PET-MAD-S 1.6 (machine-learned potential) predicts that LaYPdZn (F-43m) (remark: without LO-TO splitting) has a top optical phonon of 130 cm⁻¹.
PET-MAD-S 1.6 (machine-learned potential) predicts that ZrCu5P (P4/mmm) (remark: without LO-TO splitting) has a top optical phonon of 297 cm⁻¹.
r²SCAN gives CaCu4In (F-43m) (+0.75% uniaxial strain along [001]) (remark: without LO-TO splitting) a top optical phonon of 247 cm⁻¹.
PBEsol predicts that Hf3Sn (P6_3/mmc) (remark: without LO-TO splitting) has a top optical phonon of 162 cm⁻¹.
HSE06 predicts that LuCo2Ge2 (I4/mmm) (remark: without LO-TO splitting) has a top optical phonon of 326 cm⁻¹.
PBEsol predicts that Mg2ZnIn (Cmmm) (remark: without LO-TO splitting) has a top optical phonon of 293 cm⁻¹.
SevenNet-l3i5 (machine-learned potential) predicts that NiIn2 (Fm-3m) (+2% (001) biaxial strain, out-of-plane dimension fixed) (remark: without LO-TO splitting) has a top optical phonon of 120 cm⁻¹.
PET-OMat-S (machine-learned potential) gives ordered BaGa0.5Al0.5 (R3m) ((0001) plane strained biaxially by +1.5%) (remark: without LO-TO splitting) a top optical phonon of 248 cm⁻¹.
MACE-MPA-0 (machine-learned potential) predicts that TaMnIrNi (Pmmm) (fixed VMnIrNi cell) (remark: without LO-TO splitting) has a top optical phonon of 268 cm⁻¹.
HSE06 predicts that TiRh2Zn (P4/mmm) (remark: without LO-TO splitting) has a top optical phonon of 305 cm⁻¹.
MACE-MPA-0 (machine-learned potential) gives Hf3VCN2 (I4mm) (remark: without LO-TO splitting) a top optical phonon of 570 cm⁻¹.
PET-OMat-S (machine-learned potential) gives ordered LaP0.25As0.25Sb0.5 (P2/m) (under uniaxial strain of +1% in the [001] direction, other dimensions fixed) (remark: without LO-TO splitting) a top optical phonon of 196 cm⁻¹.
MACE-MPA-0 (machine-learned potential) gives SnHg2MgTe4 (I-4) (remark: without LO-TO splitting) a top optical phonon of 205 cm⁻¹.
PBEsol predicts that TiPd7 (I4/mmm) (+2.4% (100) biaxial strain, out-of-plane dimension fixed) (remark: without LO-TO splitting) has a top optical phonon of 204 cm⁻¹.
r²SCAN predicts that CsRbTe (P4/nmm) (+3% (001) biaxial strain, out-of-plane dimension fixed) (remark: without LO-TO splitting) has a top optical phonon of 75 cm⁻¹.
r2SCAN+D3(BJ) predicts that TiO2 (R3m) (on the lattice of MoO2) (remark: without LO-TO splitting) has a top optical phonon of 761 cm⁻¹. In experiments on unstrained TiO2 (rutile, P42/mnm), the highest zone-centre phonon is 24.78 THz, or 826.6 cm⁻¹ (B2g mode, Raman scattering).
PBEsol gives TiMo2Si2C5 (R3m) (-1% biaxial strain in the (0001) plane) (remark: without LO-TO splitting) a top optical phonon of 777 cm⁻¹.
PBEsol predicts that Ag2CdSnS2Se2 (Fmm2) (remark: without LO-TO splitting) has a top optical phonon of 308 cm⁻¹.
PBEsol gives BaAgP (I41md) (remark: without LO-TO splitting) a top optical phonon of 279 cm⁻¹.
r²SCAN gives Ga6P2As3Sb (P3m1) (remark: without LO-TO splitting) a top optical phonon of 367 cm⁻¹.
rVV10 gives ordered Hf0.5Ti0.5S2 (C2/c) (remark: without LO-TO splitting) a top optical phonon of 330 cm⁻¹.
PBEsol gives YVIr2Al (I-4m2) (remark: without LO-TO splitting) a top optical phonon of 352 cm⁻¹.
PBEsol gives Li2GaBO4 (I-4) (remark: without LO-TO splitting) a top optical phonon of 870 cm⁻¹.
LDA gives rock salt LiCl (remark: without LO-TO splitting) a top optical phonon of 231 cm⁻¹. Experimentally, LiCl (Fm-3m) has a highest zone-centre phonon of 201 cm⁻¹ (film, far-infrared transmission).